r²SCAN predicts that Sm7Ag33In8 (space group R3m) has an average volume per atom of 20.3 A^3/atom.
r²SCAN gives Re2RuB2 (space group P6_3/mmc) (no spin) a bulk modulus of 357 GPa.
PBEsol+DMFT at 600 K gives SrPd2O4 (space group I4_1/a) (double counting: following, kelvin: 600) a magnetic-ion contribution to the states at the poorer edge of the DMFT gap (0 if there is no gap or a wide band sets it) of 0.0 %.
r²SCAN predicts that BaCdSn (space group C2/m) has a magnetization M of 0.00 Bohr magnetons per atom.
r²SCAN predicts that Zr3Ti2SiAs2 (space group Cmcm) has a magnetization M of 0.00 Bohr magnetons per atom.
r²SCAN predicts that Sc2Cu8Be9 (space group R-3m) has a heat of formation of -0.19 eV atom⁻¹.
r2SCAN+rVV10 gives ScPaF8 (space group P4/mcc) a mass density of 5.97 g/cm³, an E_compound − E_competing phases of 18 meV atom⁻¹ and an atomisation energy per atom of 5.93 eV atom⁻¹.
r²SCAN gives RbBaGdH6 (space group P-62m) a largest local moment of 6.89 μB, a saturation magnetisation μ_0M_s of 0.00 T and an energetic preference for ferromagnetism over the lowest-lying alternative ordering of -5 meV per magnetic atom.
GGA-PBE gives GdPt9 (space group Cmmm) a G of 59 GPa and a Young's modulus of 162 GPa.
r2SCAN+D4 gives AgAuS (space group P2_1/m) a heat of formation of -0.07 eV atom⁻¹.
r²SCAN gives CsRb3(CN2)2 (space group P-3m1) a magnetization M of 0.00 Bohr magnetons per atom.
HSE gives HP-Bi2O3 a computed Eg (direct) of 2.58 eV. When Bi2O3 (β, tetragonal, P-421c) is measured, the band gap is 2.58 eV.
HSE gives chalcopyrite BeSnAs2 a computed Eg (direct) of 1.53 eV and a mass density of 5.21 g/cm³.
HSE predicts that CsBa2NpO6 (space group P21) has a computed energy band gap of 3.13 eV.
r2SCAN+D4 predicts that (H3O)Cl3·H2O (space group Pc) has a heat of formation of -0.78 eV atom⁻¹.
r²SCAN predicts that NaBF4 (space group I-42m) has a heat of formation of -3.17 eV atom⁻¹. Experiment gives NaBF4 (Cmcm) a formation enthalpy of -1844.7 kJ/mol (298 K).
r²SCAN gives LaCoGa (space group P4/nmm) a mass density of 6.84 g/cm³, an atomisation energy per atom of 4.24 eV atom⁻¹ and a total DOS at the Fermi energy of 0.669 per eV per atom.
HSE predicts that TlVCl3 (space group P6_3/mmc) has a computed energy band gap of 3.35 eV.
r2SCANh gives Ba2CoRuO6 (space group P6_3mc) a computed energy band gap of 2.27 eV.
r²SCAN gives Ag2PbWO6 (space group R3) an average volume per atom of 14.0 A^3/atom.
DD-RSH-CAM with spin-orbit coupling predicts that Ag2SrSiS4 (space group I-42m) has a computed energy band gap of 2.27 eV. When Ag2SrSiS4 (I-42m) is measured, the band gap is 2.08 eV (tetragonal Ag2BaGeS4 type, powder, diffuse reflectance).
r2SCAN+rVV10 predicts that NiIn2S4 (space group P-3m1) has a computed energy band gap of 0.90 eV.
GGA-PBE predicts that NaMoO3 (space group Pm-3m) has a computed energy band gap of 0.00 eV.
GLLB-SC gives RhSeCl (space group P6_3mc) a computed Eg (GLLB-SC) of 2.25 eV. In the lab, RhSeCl (P63mc) shows a band gap of 1.4 eV (powder, 295 K, transmission EELS onset).